Compound; Symmetry; Case; Theory; Remark; Result; measured
C₁₂H₃₀I₄N₂; C2/m; at 3 GPa; r2SCAN; -; "density 2.568 g/cm³; mean distance to the nearest neighbour 1.246 Å; shortest distance from N to its first shell of neighbours 1.484 Å; longest distance from N to its first shell of neighbours 1.501 Å; change in volume -20.94 %"; -
Na₄BaAs₂; R3̄m; -; r2SCAN+rVV10; -; calculated band gap 1.10 eV; -
Cr₃N₂; R3̄c; -; AM05; -; density of states within about 0.2 eV of the Fermi level 0.967 states/eV per atom; -
Mg₂Sc₂O₅; P6₃/mmc; -; HSE12s; -; electron effective mass 0.77 m_e; -
NbIr2Co; P4/mmm; -; PET-OMat-S (machine-learned potential); without LO-TO splitting; highest zone-center phonon 190 cm-1; -
BaSrPt2Al3; Cm; -; PET-OMat-S (machine-learned potential); -; volume 23.5 Å³/atom; -
Cu₃Ag₃In₂; R3̄m; -1.5% biaxial strain in the (10-10) plane; r2SCAN; -; calculated band gap 0.00 eV; -
Ni₁₂SnSi₃; P4/mmm; -; r2SCAN; -; formation energy -0.35 eV/atom; -
Mo₅Ni₂; C2/m; -; r2SCAN; -; formation energy 0.23 eV/atom; -
SrLu₂HfO₆; R3̄; -; r2SCAN; -; "elastic constant C13 61.63 GPa; elastic constant C33 192.3 GPa; elastic constant C44 56.40 GPa; Poisson's ratio (Hill average) 0.277; longitudinal speed of sound in a polycrystal 5.196 km/s; transverse speed of sound in a polycrystal 2.886 km/s"; -
PbRuO₃; P2₁/m; at 2 GPa; HSE06+D3; -; volume 12.8 Å³/atom; -
NbWMo; C2/m; at 16 GPa; SCAN; -; density of states within about 0.2 eV of the Fermi level 0.440 states/eV per atom; -
FeCo₃Pt; P2₁/m; at 12 GPa; HSE06; -; calculated band gap 0.00 eV; -
krypton; Im3̄m; -; LDA; -; calculated smallest direct gap 6.814 eV; Kr (solid, Fm-3m): band gap 11.61 eV
NbSe2; P63/mmc; +3% uniaxial strain along [1-100]; r2SCAN+rVV10; -; calculated band gap 0.00 eV; unstrained NbSe2 (P-6m2): band gap 0 eV (a metal, no gap)
hcp Ar; P63/mmc; -; HSE06+BSE; -; "binding energy of the lowest direct exciton 2.438 eV; energy of the lowest bright exciton 7.762 eV; refractive index at 589 nm with excitons 1.384"; Ar (solid, Fm-3m): exciton binding energy 2.1 eV (single crystal, n=1 Frenkel exciton), refractive index 1.291 (at 589 nm, 20 K)
calcium silicon nitride; P4/nmm; -; HSE06; -; calculated band gap 1.61 eV; CaSiN2 (orthorhombic, Pbca): optical gap 4.16 eV (powder, diffuse reflection spectrum)
Ca2YTe3; P-3m1; -; r2SCAN; -; calculated band gap 0.00 eV; -
Fe₅CoPt₆; Immm; -; PBEsol; -; volume 13.4 Å³/atom; -
Rb2MnI4; I4/mmm; -; rSCAN; not the ground state; largest spin moment on one atom 4.580 μB; -
La₂AgAs₂O; C2/m; -0.8% uniaxial strain along [001]; PBEsol; -; volume 21.5 Å³/atom; -
MgScIr4; F-43m; -; r2SCAN; without LO-TO splitting; highest zone-center phonon 271 cm-1; -
InGaS₃; R3m; -; r2SCAN+rVV10; -; volume 20.6 Å³/atom; -
InGa₄AlN₆; P3; -1.5% uniaxial strain along [0001], other dimensions held; PBEsol; -; calculated band gap 1.83 eV; -